Simulation summary

| crystal | space group | method | remark | formation energy [eV per atom] | expt. |
|---|---|---|---|---|---|
| Pb2ScNbO6 (lead scandium niobate) | Amm2 | GGA-PBE | doubtful: it includes the strain energy of another functional's geometry | -2.28 | - |
| CaPbS2 | P4/mmm | GGA-PBE | - | -1.33 | - |
| FePt (iron platinum) | Imm2 | MACE-MPA-0 (machine-learned potential) | - | -0.19 | FePt (P4/mmm): formation enthalpy -46 kJ/mol (high-temperature direct synthesis calorimetry) |
| orthorhombic magnesium metasilicate perovskite | - | GGA-PBE | - | -2.62 | formation enthalpy -1445.1 kJ/mol (perovskite, 298.15 K) |
| CuAu-ordered GaAlN2 | - | r²SCAN | - | -1.17 | - |
| PbTi2SnO6 | P4/mmm | r²SCAN | doubtful: it includes the strain energy of another functional's geometry | -2.48 | - |
| HfTi3Se8 | Cm | GGA-PBEsol | - | -0.99 | - |
| Hf4Ni4Si7 | I4/mmm | GGA-PBE | - | -0.74 | - |
| Rh2P (dirhodium phosphide) | Pnma | GGA-PBEsol | - | -0.69 | - |
| Co2Ni5 | Immm | PET-OMat-S (machine-learned potential) | - | 0.00 | - |
| CuZnO2 | F-43m | SevenNet-0 (machine-learned potential) | - | -0.93 | - |
| Y2Sc3InSb6 | Cm | GGA-PBE | - | -0.77 | - |
| Mg2Cu3Au | R-3m | GGA-PBE | - | -0.22 | - |
| K5LiSe3 | P-62m | PBE+D3 | - | -1.05 | - |
| HfTiVN3 | I4mm | GGA-PBEsol | - | -1.68 | - |
| Pb2HgH6 | I4/mmm | DFT-LDA | - | 0.25 | - |
| HfZrGe2O8 | I-4 | LAK | doubtful: it includes the strain energy of another functional's geometry | -2.92 | - |
| AlBNSb | Pmm2 | PBE+D3(BJ) | - | 0.08 | - |
| Ag2H2PCl | Amm2 | PBE+D3 | doubtful: it includes the strain energy of another functional's geometry | 0.05 | - |
| InAl2BP4 | P3m1 | GGA-PBE | doubtful | -0.22 | - |
| PbTiBr6 | R3 | PBE+D3(BJ) | - | -1.28 | - |
| CaMgAsI | Pmm2 | DFT-LDA | - | -1.03 | - |
| Hf3Zr2CN4 | R3m | GGA-PBE | doubtful: it includes the strain energy of another functional's geometry | -1.73 | - |
| Tm2Ni17B3 | R-3m | GGA-PBE | - | -0.19 | - |
| MgTiO3 (magnesium metatitanate) | Imma | DFT-LDA | - | -3.14 | MgTiO3 (R-3): formation enthalpy -1570 kJ/mol (298 K, Kubaschewski's thermochemical tables) |
| BaHg2PAs | P4mm | PET-OMAD-S (machine-learned potential) | - | -0.31 | - |
| Sr2LaNbO6 | P4/mmm | SevenNet-0 (machine-learned potential) | - | -2.73 | - |
| SrIrCd4 | Pmma | r²SCAN | doubtful: it includes the strain energy of another functional's geometry | -0.21 | - |
| GeBi2SeTe3 | Imm2 | PET-MAD-S 1.6 (machine-learned potential) | - | -0.11 | - |
| V6SiGe | P-6m2 | PET-OMAD-S (machine-learned potential) | - | -0.29 | - |
| ScNbH2 | Pmmm | GGA-PBEsol | - | -0.43 | - |
| Ca2Ni4Cu2P5 | I4/mmm | GGA-PBE | - | -0.68 | - |